First-principles data

LiH (lithium hydride) (F-43m, #216) | HSEsol | volume: 9.6 Å³/atom [lab value: LiH (Fm-3m): volume = 8.16 Å³/atom (diffraction)]
FePt2 (I4/mmm) | r²SCAN | bulk modulus: 234 GPa